Computed values

Crystal & Space group & System & Method & Remark & Result & lab value \\
\hline
In3P2Sb & P3m1 & (11-20) surface, 8.7 Å film & HSE06 hybrid DFT & - & calculated direct gap E_g,dir 1.544 eV & - \\
(101̄0) hexagonal Cu-Sn compound Cu₃Sn surface & P6₃/mmc & thickness t = 9.7 Å & DFT (PBEsol) & doubtful: it includes the strain energy of another functional's geometry & surface energy γ 1.06 J m-2 & - \\
orthorhombic platinum nickel silicide PtNi₃Si₄ & Pmc2₁ & - & AM05 & - & electronic DOS in a window of about ±0.4 eV centered on the Fermi energy 0.288 states/eV per atom & - \\
(100) orthorhombic As₂Ga₃P surface & Imm2 & thickness t = 3.9 Å & DFT (PBEsol) & - & conduction band minimum below the vacuum level 3.73 eV & - \\
monoclinic Mo₃Se₃Te₅Zr & Pm & - & r²SCAN+rVV10 & - & electronic DOS in a window of about ±0.4 eV centered on the Fermi energy 0.426 states/eV per atom & - \\
Fe3Ge & - & (111) film, about 8 Å thick, with Pt for the outermost Fe & DFT (PBEsol) & - & magnetization M 0.89 Bohr magnetons per atom & - \\
monoclinic chromium molybdenum sulfide Cr₂MoS₆ & C2/m & two-dimensional (2D) nanosheet, 2 layers thick & rev-vdW-DF2 & - & vacuum work function 5.84 eV & - \\
diamond-cubic germanium & Fd3̄m & - & PET-OMat-S (machine-learned potential) & - & v_L (polycrystal) 4.708 km/s; transverse elastic wave velocity in the polycrystal 2.888 km/s; Debye temperature (elastic) 329.1 K & longitudinal speed of sound = 5400 m/s (low frequency), transverse speed of sound = 3.18 km/s (298 K, quasi-isotropic), Debye temperature = 360 K (diamond type) \\
cubic ordered Ta₃Ge₀.₅Si₀.₅ & Pm3̄ & - & r2SCAN meta-GGA & - & cell parameter a 5.127 angstrom & - \\
(100) monoclinic Pb₃Se₂SnTe₂ surface & C2/m & thickness t = 14.4 Å & DFT (PBE) & - & ionisation energy 3.92 eV & - \\
orthorhombic BZO (BaZrO₃) & Cmmm & substitutional indium impurity at the zirconium site (InZr), doped with 25% indium and biaxially strained by +0.8% in the (110) plane & DFT (PBE) & - & cell parameter a 5.986 angstrom; lattice parameter b 6.027 angstrom; unit cell dimension c 4.262 angstrom; mean distance between the dopant and its 6 nearest neighbours 2.180 angstrom; atomic volume change ΔΩ/Ω_0 0.645 % & - \\
orthorhombic ordered Si₀.₅Ge₀.₅ & Pmna & with -3% equibiaxial strain applied parallel to (001) & PBE0 & doubtful & calculated largest eigenvalue gap in the neighborhood of the Fermi level 1.314 eV; calculated occupied-unoccupied gap 1.314 eV & Si0.5Ge0.5 (alloy, amorphous): optical gap = 1.45 eV (film, hydrogenated a-Si,Ge:H, about 50 at.% Ge, glow discharge, Tauc plot) \\
HfZrN2 & R-3m & neutral Hf-on-Zr antisite, 28-atom cell & DFT (PBEsol) & - & electronic DOS in a window of about ±0.4 eV centered on the Fermi energy 0.318 states/eV per atom & - \\
orthorhombic La-Sc compound LaSc & Pmma & - & DFT-LDA & - & electronic DOS in a window of about ±0.4 eV centered on the Fermi energy 1.565 states/eV per atom & - \\
beta-Li3PO4 & Pmn21 & Mg substituting for Li (site 1 of 2), 1 in 12 & DFT (PBE) & - & substitution energy E_sub 2.75 eV & - \\
PbCrO4 & Cmmm & (010) surface, 6.7 Å film & DFT (PBEsol) & - & electronic DOS in a window of about ±0.2 eV centered on the Fermi energy 0.422 states/eV per atom; degree of spin polarisation around E_F 79.17 %; maximum site-projected spin moment 1.541 μB & - \\
trigonal niobium subcarbide (Nb₂C) & P3̄m1 & substitutional boron impurity at the carbon site (BC), 1-in-9 replacement & DFT (PBEsol) & - & electronic DOS in a window of about ±0.4 eV centered on the Fermi energy 0.551 states/eV per atom & - \\
(112̄0) trigonal indium gallium aluminum phosphide InGaAl₂P₄ surface & P3m1 & thickness t = 3.9 Å & HSE06@PBE & - & ionisation energy 6.31 eV & - \\
triclinic Cs₂Li₂O₄Si & P1̄ & - & HSE06 hybrid DFT & - & calculated bandgap energy 5.30 eV & - \\
GeO2 & - & (001) film, about 7 Å thick, with Sn for the outermost Ge & HSE06@PBE & - & conduction band minimum below the vacuum level 5.21 eV & - \\
TaWS4 & Cm & sheet, 2 layers & PBE+D3(BJ) & - & energy of cleavage 0.61 J m-2 & - \\
(112̄0) rhombohedral ordered Ga₀.₈Al₀.₂P surface & R3m & thickness t = 7.6 Å & DFT-LDA & - & calculated direct gap E_g,dir 1.485 eV & - \\
trigonal AsGaIn₂Sb₂ & P3m1 & - & DFT (PBEsol) & doubtful & isotropic shear modulus μ (Hill approximation) 20.56 GPa; VRH-averaged elastic modulus E 54.10 GPa; elastic tensor component C11 75.53 GPa; elastic tensor component C12 40.21 GPa; elastic tensor component C13 28.77 GPa; elastic tensor component C33 93.43 GPa & - \\
tetragonal silicon dioxide (SiO₂) & I4₁/amd & - & DFT (PBEsol) & doubtful: it includes the strain energy of another functional's geometry & formation energy per atom -2.74 eV/atom & SiO2 (phase not stated): formation enthalpy = -911 kJ/mol \\
(100) orthorhombic ordered Sn₀.₅Ge₀.₅O₂ surface & Pmn2₁ & thickness t = 4.6 Å & HSE06@PBE & - & ionisation energy 8.16 eV & - \\
TaS2 & - & sheet, under +4% of biaxial strain in its plane & DFT (PBE) & - & vacuum work function 5.98 eV & - \\
(112̄0) trigonal calcium magnesium telluride CaMgTe₂ surface & P3m1 & thickness t = 4.7 Å & DFT (PBEsol) & - & mean distance to the closest neighbouring atom 2.947 angstrom; geometric slab thickness excluding atomic radii 1.932 angstrom; shortest interatomic distance d_min 2.896 angstrom & - \\
(112̄0) rhombohedral CaHfNP surface & R3m & thickness t = 7.0 Å & DFT (PBE) & - & mean distance to the closest neighbouring atom 2.252 angstrom; geometric slab thickness excluding atomic radii 6.452 angstrom; shortest interatomic distance d_min 2.026 angstrom & - \\
molybdenum(IV) sulfide (MoS₂) & - & two-dimensional (2D) nanosheet & HSE06 hybrid DFT & - & conduction band minimum below the vacuum level 4.19 eV & - \\
monoclinic rubidium sodium titanium oxide RbNaTiO₃ & C2/c & - & DFT (PBEsol) & - & cell parameter a 5.864 angstrom; lattice parameter b 11.01 angstrom; unit cell dimension c 5.518 angstrom; ρ 3.819 g/cm³; mean distance to the closest neighbouring atom 2.088 angstrom; interaxial angle β in the conventional cell 93.70 degrees & a = 5.903, b = 10.984, c = 5.551 Å (powder, Guinier-Simon X-ray diffraction, on the paper's own axes) \\
monoclinic lead cadmium tin selenide PbCdSnSe₃ & Cm & - & PET-OMat-S (machine-learned potential) & - & Debye temperature (elastic) 175.1 K & - \\
cubic ordered AlAs₀.₇₅P₀.₂₅ & P4̄3m & substitutional tin impurity at the aluminum site (SnAl), 1-in-16 replacement & PBE+U & doubtful: the moment doesn't fit the electron count, so bands are partly filled on this k-mesh & cell spin magnetic moment 0.703 μB; maximum site-projected spin moment 0.102 μB & - \\